formula & symmetry & case & functional & remark & ω$_{max}$(Γ) [cm^-1] & measured \\
\hline
monoclinic Sn$_2$TaSe$_4$Te$_2$ & No. 12 & -0.5% biaxial strain in the (001) plane & r²SCAN+D3(BJ) & without LO-TO splitting & 218 & - \\
tetragonal GeAs & - & - & HSE06 & without LO-TO splitting & 245 & GeAs (C2/m): highest zone-centre phonon = 308 cm⁻¹ (single crystal, polarized Raman) \\